Calculated properties

Formula	Symmetry	Case	Theory	Remark	Magnetic moment [μB/atom]	experiment
TiMnTe4	P-3m1	+2.25% shear strain between [11-20] and [0001]	DFT (LDA)	-	0.4	-
VCrPt₄	Pmmm	-3% [010] uniaxial strain	DFT-PBEsol	-	0.2	-
HfCrSi₂C₄	P3m1	lattice parameters set to HfTaSi₂C₄ values	DFT-PBEsol	-	0.2	-
NiSnO₃	R3̄	-0.75% [112̄0] uniaxial strain	DFT-HSE06	-	0.4	-
MnMoCo2	P4/mmm	-	PBEsol+SOC	-	0.3	-
TiPd3Zn2	P4/mmm	-	DFT (LDA)	-	0.0	-
CrPd3	Pm-3m	on the lattice of CrRh3	r²SCAN-L	-	0.7	-
MnFe₃Ag₂Al₆	I4mm	-	DFT-r2SCAN	doubtful	0.4	-
CuNiO₂	C2/m	-	DFT (LDA)	-	0.2	-
MnAu3S4	I-42m	-	DFT-PBEsol	-	0.3	-
Ti3Rh2CoAl3	P-62m	-	DFT-PBEsol	-	0.0	-
TiCu₇	Fm3̄m	lattice parameters set to TiIr₇ values	DFT-r2SCAN	doubtful	0.2	-
TaMn₃Ge₂C₂	P3m1	-	AM05	-	0.7	-
V₃CrRu₄	Im3̄m	-	AM05	-	0.4	-
CoPdNi₄	P3m1	-1.2% [112̄0] uniaxial strain	SCAN+rVV10	-	0.8	-
Ba₆CoNi₂Ge₃	Cm	-	DFT (LDA)	-	0.0	-
Mn₂CoSn	F4̄3m	biaxial ε∥ = +2%, (111) plane	DFT-PBEsol	doubtful: a reported test of magnetic order or of stability may not show what is said of it	0.7	unstrained Mn2CoSn (F-43m): saturation moment per atom 0.745 μB (polycrystal, 5 K, SQUID)
InGeCrF₆	P3	+1.5% [112̄0] uniaxial strain	PBEsol+SOC	-	0.3	-
CoNiTe₂O₂	P4mm	biaxial ε∥ = +2.4%, (001) plane	LDA+U	-	0.7	-
Li3CoO4	Cmmm	-	DFT-PBEsol	not the ground state	0.2	-
Ti₃Mn₂Fe	P4/mmm	biaxial ε∥ = +1.5%, (001) plane	DFT-PBEsol	-	0.2	-
BaCo₂F₆	P3̄1m	+2.4% [112̄0] uniaxial strain	DFT-HSE06	-	0.7	-
Mn2InGa	P4/mmm	on the lattice of Ti2InGa	DFT (LDA)	-	1.4	-
Ca2Co3Au	R-3m	+1% biaxial strain in the (10-10) plane	r²SCAN+rVV10	-	0.7	-